Simulation summary

LDA run on KSnFI2 (P21/m), +3% biaxial strain in the (001) plane finished: calculated minimum direct band gap = 2.221 eV
HSE run on Pb₃SnO₆ (R3̄), +2% uniaxial strain along [11-20], other dimensions held finished: calculated minimum direct band gap = 2.268 eV
r²SCAN run on Rb₂ThCl₄IBr (Cm) finished: calculated minimum direct band gap = 4.328 eV
mBJ run on SiSnO4 (Cmmm) finished: calculated minimum direct band gap = 3.746 eV
GW (G₀W₀@r2SCAN) run on beta-Ge3N4 (P63/m), -2% biaxial strain in the (10-10) plane finished: calculated minimum direct band gap = 4.257 eV
HSE run on SrCO₃ (C2/m), on the lattice of BaCO3 finished: calculated minimum direct band gap = 5.482 eV
GW (G₀W₀@HSE06) run on Ca₂As₂O₇ (C2/m), on the lattice of Ca2Ta2O7 finished: calculated minimum direct band gap = 6.431 eV
RS-DDH run on RbHg₂InSe₄ (I222), on the lattice of CsHg2InSe4 finished: calculated minimum direct band gap = 2.838 eV
sX-LDA run on Hg₂Mg₄S₃Se₃ (P3m1) finished: calculated minimum direct band gap = 1.530 eV
r²SCAN run on Ag₂GaBO₄ (I4̄), -0.75% biaxial strain in the (001) plane finished: calculated minimum direct band gap = 1.265 eV
HSE run on CsCaP (P-62m) finished: calculated minimum direct band gap = 0.321 eV
HSE run on AgCs2AlF6 (Fm-3m) finished: calculated minimum direct band gap = 5.645 eV
LDA run on MgGeAs₂ (I4̄2d) finished: calculated minimum direct band gap = 0.732 eV
HSE run on ordered In₀.₅Ga₀.₅N (P3m1) finished: calculated minimum direct band gap = 1.470 eV [experimental value: In0.5Ga0.5N (alloy, wurtzite, P63mc): band gap = 1.75 eV (film, 295 K, optical absorption)]
DD-r2SCANH run on TlGeSbCl6 (P312), on the lattice of TlGeSbBr6 finished: calculated minimum direct band gap = 4.561 eV
HSE run on ZnO (R3m) finished: calculated minimum direct band gap = 2.504 eV [experimental value: ZnO (P63mc): band gap = 3.37 eV (powder, 10 K, photoluminescence)]
r²SCAN run on ordered Hf₀.₂₅Zr₀.₇₅O₂ (C222), on the lattice of HfTi3O8 finished: calculated minimum direct band gap = 4.869 eV
HSE run on Cs₃Rb₂CuSb₂ (R3̄m) finished: calculated minimum direct band gap = 1.886 eV
r²SCAN run on InGa₂BAs₄ (Pmm2) finished: calculated minimum direct band gap = 0.369 eV
DD-r2SCANH run on GaAl₃PAs₃ (R3m) finished: calculated minimum direct band gap = 2.320 eV
HSE run on KAlSbH (R3m), +1% biaxial strain in the (0001) plane finished: calculated minimum direct band gap = 2.532 eV
HSE run on Na2TeSOF4 (Cm) finished: calculated minimum direct band gap = 3.527 eV, hole effective mass m_h* harmonically averaged over directions = 3.298 m0
HSE run on Al₆P₃AsSb₂ (P3m1), on the lattice of Ga6P3AsSb2 finished: calculated minimum direct band gap = 1.327 eV
HSE run on CdPb4SSe4 (I-4m2) finished: calculated minimum direct band gap = 1.188 eV